monoclinic SnPtSSe3 in Pm, #6
functional: HSE06+D3
density: 7.055 g/cm³
mean distance to the nearest neighbour: 2.480 Å
lattice constant a: 5.771 Å
lattice constant b: 3.714 Å
lattice constant c: 6.403 Å
β of the conventional cell: 91.70 °

monoclinic ZrTeSe4 in C2/m, #12
functional: r2SCAN+D3(BJ)
calculated smallest direct gap: 0.721 eV

trigonal BiGaSeO6 in P312, #149
functional: DFT (LDA)
calculated smallest direct gap: 1.557 eV

monoclinic ZrTi3Pd4In2Sb2 in C2, #5
functional: r2SCAN+rVV10
remark: doubtful: it includes the strain energy of another functional's geometry
formation energy: -0.65 eV per atom

Al5GaSb5As in P1
functional: DFT-r2SCAN
formation energy: -0.31 eV per atom

monoclinic strontium zirconium tin oxide (Sr2ZrSnO6) in C2/m, #12
functional: DFT-r2SCAN
remark: doubtful
hole mass (harmonic mean over directions): 2.080 m_e

tetragonal WPt5 intermetallic in P4/mmm, #123
functional: MS1
density of states within about 0.2 eV of the Fermi level: 1.119 states/eV per atom

cubic RbCaH3 (rubidium calcium hydride) in Pm-3m, #221, +1.6% (001) biaxial strain
functional: DFT-HSE06
volume: 19.1 Å³ per atom
lab value: unstrained RbCaH3 (Pm-3m): volume 18.80 Å³/atom (diffraction)

tetragonal titanium iridium germanide (TiIr4Ge3) in I4/mmm, #139
functional: HISS
density of states within about 0.2 eV of the Fermi level: 0.474 states/eV per atom

monoclinic LaTlInSbSe4 in P2/m, #10
functional: r2SCAN0
calculated smallest direct gap: 1.921 eV

hexagonal TiZnAl intermetallic in P63/mmc, #194, +1% uniaxial strain parallel to [1-100]
functional: DFT-PBEsol
volume: 15.2 Å³ per atom

triclinic Ga2Al2BAs5 in P1, #1, 53% unlike-species pairs, P1 ordering
functional: DFT-HSE06
calculated band gap: 1.49 eV

triclinic Co8P8Te5Se3 in P1, #1
functional: DFT-HSE06
lattice constant a: 5.714 Å
lattice constant b: 5.819 Å
lattice constant c: 11.46 Å
density: 6.944 g/cm³
mean distance to the nearest neighbour: 2.289 Å
shortest distance from Se to its first shell of neighbours: 2.347 Å

hcp Nb in P63/mmc
functional: DFT-r2SCAN
density: 8.313 g/cm³
mean distance to the nearest neighbour: 2.862 Å
lattice constant a: 2.862 Å
lattice constant c: 5.234 Å
shortest distance from Nb to another atom: 2.862 Å
lab value: Nb (Im-3m): density 8.55 g/cm³ (annealed sheet)

cubic lithium hafnium cobalt germanide (LiHfCoGe) in F-43m, #216, using the LiHfIrGe cell parameters
functional: DFT-r2SCAN
calculated smallest direct gap: 1.808 eV

monoclinic AgZnBi intermetallic in C2/m, #12, +2.4% (010) biaxial strain
functional: DFT-r2SCAN
longest distance from Bi to its first shell of neighbours: 4.024 Å
strain normal to the (010) plane: -1.749 %

Mg3S2Se in Cc
functional: DFT-r2SCAN
volume: 23.7 Å³ per atom

Ni2In-type MnFeGe in P63/mmc, +3% uniaxial strain along [1-100]
functional: DFT-r2SCAN
volume: 13.1 Å³ per atom

tetragonal Mn2FePt2CoAl2 in P-4m2, #115
functional: DFT-PBEsol
remark: without LO-TO splitting
highest zone-center phonon: 351 cm⁻¹

monoclinic Sr2Mg2ZnCu3Si4 in Cm, #8
functional: vdW-DF3-opt1
calculated band gap: 0.00 eV

monoclinic Se3S in C2, #5, 0% unlike-species pairs, C2 ordering
functional: rev-vdW-DF2
energy relative to the P1 order: -10.83 meV/atom

rhombohedral potassium rubidium cadmium phosphide (K3RbCdP2) in R3m, #160
functional: M06-SX
calculated smallest direct gap: 1.306 eV

15R-carborundum in R3m, #160, [11-20]–[1-100] shear strain: +2.25%
functional: DFT-PBEsol
hole mass (harmonic mean over directions): 0.684 m_e
energy relative to the unstrained cell: 3.127 meV/atom
shear stress: 4.301 GPa
lab value: unstrained SiC (phase not stated): hole mass 1 m_e (mean value)

Cd4Te3S in Amm2
functional: LDA+U
calculated band gap: 0.19 eV

triclinic ordered Zn0.5Cd0.5As4 in P-1, #2
functional: DFT-HSE06
density of states within about 0.2 eV of the Fermi level: 0.022 states/eV per atom

MoRuCoAl in Pmmm, on the lattice of TaRuCoAl
functional: PBEsol+SOC
magnetic moment: 0.41 μB per atom

fergusonite LuNbO4 in C2/c, -1% uniaxial strain along [010]
functional: DFT-HSE06
volume: 11.8 Å³ per atom

rhombohedral lanthanum tin niobium oxide (LaSn2NbO6) in R-3, #148
functional: DFT-PBEsol
hole mass (harmonic mean over directions): 0.649 m_e

rhombohedral In7GaP5Sb3 in R3m, #160, +1.5% (0001) biaxial strain
functional: DFT-r2SCAN
strain normal to the (0001) plane: -0.810 %

double perovskite strontium nickel tungstate in I4/m, #87, -1% uniaxial strain parallel to [001]
functional: mBJ
largest spin moment on one atom: 1.798 μB
lab value: Sr2NiWO6 (I4/m): ordered moment 1.9 μB (for Ni, give or take 0.2, at 1.5 K, by neutron diffraction, on a powder)

WGaF6 in F-43m
functional: DFT-r2SCAN
formation energy: -2.37 eV per atom

Cs2SnCl4I2 in I4/mmm
functional: evGW0@r2SCAN
onset of strong absorption (10 per μm): 4.931 eV
reflectance at 589 nm: 7.624 %
refractive index at 589 nm: 1.763
extinction coefficient at 589 nm: 0.000
refractive index at 193 nm: 1.874
extinction coefficient at 193 nm: 0.073